DFT results

r2SCAN predicts that B4 H16 Na1 Sc1 (Cmcm, No. 63) has a ∂E_g/∂p of -173 meV/GPa, a calculated volumetric deformation potential of the energy gap of 1.47 eV, a calculated a_V (lowest direct gap) of 1.48 eV and a bulk modulus of 8.5 GPa.

r2SCAN with spin–orbit coupling predicts that Co1 Cu5 Pd6 (Immm, No. 71) has a m_orb(Co) for M ∥ a of 0.059 μB and an orbital moment μ_L of Co for b-axis magnetisation of 0.058 μB.

r2SCAN predicts that Al3 Pt4 Zr2 (Cmce, No. 64) has a Re ε_r at 633 nm wavelength of -0.55 and an imaginary part of the dielectric constant at a wavelength of 633 nm of 20.

r2SCAN gives Y4PtGa3 (Pmm2) an interband ε_2 at 3 eV of 8.2 and an interband ε_2 at 5 eV of 9.0.

r2SCAN gives Pt2 Sb1 Sn1 Sr1 (P21/m, No. 11) a Re ε_r at 633 nm wavelength of -5.9 and an imaginary part of the dielectric constant at a wavelength of 633 nm of 14.

r2SCAN gives Ca2 Ni1 Sn6 (Amm2, No. 38) a N(E_F) with SOC of 0.41 per eV per atom.

r2SCAN predicts that Au2 Rh1 Ta1 (Pmma, No. 51) has a CIELAB lightness L* of 77, an a* value of 0.00, a b* (CIELAB color) of -2 and a CIE 1976 a,b chroma of 2.

r2SCAN+U predicts that Ni2 O6 Sb1 Zn1 (R3, No. 146) has a Zn 3d contribution to N(E_F) in states per eV per Zn atom of 0.002, a Ni 3d contribution to N(E_F) in states per eV per Ni atom of 0.049, a Sb 5s contribution to N(E_F) in states per eV per Sb atom of 0.00, a Sb 5p contribution to N(E_F) in states per eV per Sb atom of 0.002 and an O 2p contribution to N(E_F) in states per eV per O atom of 0.033.

r2SCAN predicts that In1 Ir2 Sn1 Sr1 (P4/nmm, No. 129) has a C11 of 158 GPa, a C12 of 70.1 GPa, a C13 of 97.7 GPa, a C33 of 169 GPa, a C44 of 34.5 GPa and a C66 of 43.5 GPa.

r2SCAN gives N1 Sn1 Ti3 (Cmcm, No. 63) a heat of formation of -1.08 eV per atom.

r2SCAN+rVV10 predicts that Cu1 Rb1 Se3 Y1 (P21/m, No. 11) has an electric field gradient V_zz at Cu of -5.18 ×10²¹ V/m², a quadrupole asymmetry parameter for copper of 0.47, a magnitude of C_Q(Cu) of 27.5 MHz and a highest Cu NQR frequency of 14.3 MHz.

r2SCAN gives titanium nickel tin (Pnma, No. 62) a reflectivity for light of wavelength 450 nm of 45 %, a reflectivity for light of wavelength 550 nm of 45 %, a reflectivity for light of wavelength 633 nm of 50 % and a reflectivity for light of wavelength 650 nm of 51 %.

r2SCAN gives Cr1 Rb1 Se2 (R3m, No. 160) a shortest Cr–Se distance of 2.59 Å and a shortest Rb–Se distance of 3.36 Å.

Experiment gives Rh1 Y1 (Pm-3m) a volume of 19.77 Å³/atom (diffraction). r2SCAN predicts that Rh1 Y1 (Cmcm, No. 63) has a V/N of 21.1 A^3/atom.

r2SCAN+rVV10 gives cubic elpasolite Cs2KInCl6 a Pugh's ductility index (B/G) of 2.20, a longitudinal sound velocity of 3.32 km s⁻¹, a shear wave velocity of 1.77 km s⁻¹, an average sound velocity of 1.98 km s⁻¹, a Debye temperature θ_D of 185 K and a κ_min of 0.38 W/m-K.

r2SCAN predicts that Ni1 Pd6 Zn5 (Cmmm, No. 65) has a total magnetic moment per atom of 0.00 μ_B/atom.